Computed values

Co<sub>2</sub>IrSc<sub>4</sub>(0001) (R-3m), 14.2 Å thin film / optPBE-vdW / DOS within ~0.2 eV of E<sub>F</sub>: 0.605 states/eV per atom
Pd6AgZn2 (Fmmm), (001) surface, 12.0 Å film / SOGGA / DOS within ~0.2 eV of E<sub>F</sub>: 0.664 states/eV per atom
Ni<sub>2</sub>SrGe(10-10) (R-3m), 9.4 Å thin film / DFT-r2SCAN (remark: doubtful) / DOS within ~0.2 eV of E<sub>F</sub>: 0.694 states/eV per atom
YScAg4 (P4/mmm), (110) surface, 10.1 Å film / DFT-PBEsol / DOS within ~0.2 eV of E<sub>F</sub>: 0.588 states/eV per atom
Ni<sub>4</sub>PtSc<sub>5</sub>(110) (P4/mmm), 8.9 Å thin film / DFT-HSE06 (remark: doubtful) / DOS within ~0.2 eV of E<sub>F</sub>: 0.516 states/eV per atom
AgGdMg (P-62m) / DFT-PBEsol (remark: not the ground state) / DOS within ~0.2 eV of E<sub>F</sub>: 1.138 states/eV per atom / near-E<sub>F</sub> spin polarization: -13.58 % / largest local spin magnetic moment μ<sub>spin</sub>: 7.080 μB
WFePt2 (I4/mmm), (100) surface, 5.7 Å film / vdW-DF-C09 / DOS within ~0.2 eV of E<sub>F</sub>: 1.026 states/eV per atom / near-E<sub>F</sub> spin polarization: -21.19 % / largest local spin magnetic moment μ<sub>spin</sub>: 2.906 μB
NbTi(110) (I4/mmm), 14.7 Å thin film / r2SCAN+SOC / DOS within ~0.2 eV of E<sub>F</sub>: 1.522 states/eV per atom
Al<sub>3</sub>Rh<sub>2</sub>Nb, (110)-cut slab, ca. 8 Å thick, in the ordered crystal's own setting / AM05 / DOS within ~0.2 eV of E<sub>F</sub>: 0.633 states/eV per atom
InCuPdHf(110) (F-43m), 6.8 Å thin film / DFT-HSE06 / DOS within ~0.2 eV of E<sub>F</sub>: 0.547 states/eV per atom
Al<sub>3</sub>Ni<sub>2</sub>IrY<sub>3</sub>(10-10) (P-62m), 12.1 Å thin film / DFT-HSE06 / DOS within ~0.2 eV of E<sub>F</sub>: 0.615 states/eV per atom
PdIrLa<sub>2</sub> (P2<sub>1</sub>/m) / N12 / DOS within ~0.2 eV of E<sub>F</sub>: 0.602 states/eV per atom
AgPdZr(11-20) (P6<sub>3</sub>/mmc), 4.7 Å thin film / r2SCAN+D3(BJ)+SOC / DOS within ~0.2 eV of E<sub>F</sub>: 0.794 states/eV per atom
Zn<sub>2</sub>Ca<sub>3</sub>Ge<sub>4</sub>(110) (C2/m), 11.7 Å thin film / DFT-PBEsol / DOS within ~0.2 eV of E<sub>F</sub>: 0.304 states/eV per atom
NiIr<sub>2</sub>O<sub>6</sub>(001) (P4<sub>2</sub>/mnm), 18.5 Å thin film / DFT-r2SCAN / DOS within ~0.2 eV of E<sub>F</sub>: 0.345 states/eV per atom / near-E<sub>F</sub> spin polarization: 30.11 % / largest local spin magnetic moment μ<sub>spin</sub>: 1.543 μB
NbRu2Al (P4/mmm), (110) surface, 4.4 Å film / DFT-r2SCAN / DOS within ~0.2 eV of E<sub>F</sub>: 0.963 states/eV per atom
Heusler AlCo<sub>2</sub>Nb (Fm-3m) / DFT-PBEsol / DOS within ~0.2 eV of E<sub>F</sub>: 0.353 states/eV per atom / Fermi velocity averaged over the Fermi surface: 3.096 10⁵ m/s / near-E<sub>F</sub> spin polarization: 52.12 % / largest local spin magnetic moment μ<sub>spin</sub>: 1.014 μB [observed: ordered moment = 0.67 μB (for Co)]
manganese ditelluride (MnTe<sub>2</sub>) (P-3m1) / LDA (VWN) / DOS within ~0.2 eV of E<sub>F</sub>: 0.662 states/eV per atom / Fermi velocity averaged over the Fermi surface: 3.992 10⁵ m/s / near-E<sub>F</sub> spin polarization: 9.98 % / largest local spin magnetic moment μ<sub>spin</sub>: 3.257 μB [observed: MnTe2 (cubic, Pa-3): ordered moment = 5 μB (for Mn, 4.2 K)]
Al<sub>2</sub>Cu<sub>3</sub>NiHf<sub>2</sub>(11-20) (P3m1), 4.1 Å thin film / DFT-PBEsol / DOS within ~0.2 eV of E<sub>F</sub>: 0.732 states/eV per atom
YbIn3, (111) film, about 8 Å thick, with Pb for the outermost In / WC (remark: doubtful) / DOS within ~0.2 eV of E<sub>F</sub>: 0.703 states/eV per atom
InCo<sub>2</sub>U<sub>2</sub>(100) (P4/mbm), 14.6 Å thin film / DFT-PBEsol / DOS within ~0.2 eV of E<sub>F</sub>: 1.689 states/eV per atom / near-E<sub>F</sub> spin polarization: 20.86 %
γ-iron disilicide(110), 3.8 Å thin film / DFT-r2SCAN / DOS within ~0.2 eV of E<sub>F</sub>: 0.423 states/eV per atom
Ti<sub>6</sub>C<sub>3</sub>N<sub>2</sub>(110) (C2/m), 13.0 Å thin film / DFT-PBEsol / DOS within ~0.2 eV of E<sub>F</sub>: 0.467 states/eV per atom
Pd<sub>2</sub>Pt<sub>4</sub>V(100) (C2/m), 8.6 Å thin film / optB86b-vdW / DOS within ~0.2 eV of E<sub>F</sub>: 1.209 states/eV per atom
GeSiC(100) (I4<sub>1</sub>md), 10.0 Å thin film / vdW-DF2 / DOS within ~0.2 eV of E<sub>F</sub>: 0.276 states/eV per atom
In<sub>2</sub>Ir<sub>2</sub>Sr(100) (P4/nmm), 4.5 Å thin film / DFT-r2SCAN / DOS within ~0.2 eV of E<sub>F</sub>: 0.462 states/eV per atom
NiPuC<sub>2</sub> (Amm2) / PBEsol+SOC / DOS within ~0.2 eV of E<sub>F</sub>: 1.568 states/eV per atom / largest local spin magnetic moment μ<sub>spin</sub>: 4.461 μB / maximum on-site orbital magnetic moment (absolute value): 2.360 μB
Mg2Zn2Al (P4/mbm), (100) surface, 9.9 Å film / DFT-HSE06 / DOS within ~0.2 eV of E<sub>F</sub>: 0.351 states/eV per atom
Al<sub>4</sub>CuMo (P4/mmm) / DFT (LDA) / DOS within ~0.2 eV of E<sub>F</sub>: 0.464 states/eV per atom
MoRu7 (P-6m2), (11-20) surface, 5.4 Å film / r2SCAN+SOC / DOS within ~0.2 eV of E<sub>F</sub>: 1.319 states/eV per atom
zirconium tritelluride (ZrTe<sub>3</sub>) (P2<sub>1</sub>/m), free-standing 2D crystal, 1-layer slab / HSE06+D3(BJ) / DOS within ~0.2 eV of E<sub>F</sub>: 0.221 states/eV per atom
InPt<sub>3</sub>Rh, (001)-cut slab, thickness ≈ 8 Å, indexed as {110} in the underlying tetragonal cell / optPBE-vdW / DOS within ~0.2 eV of E<sub>F</sub>: 1.111 states/eV per atom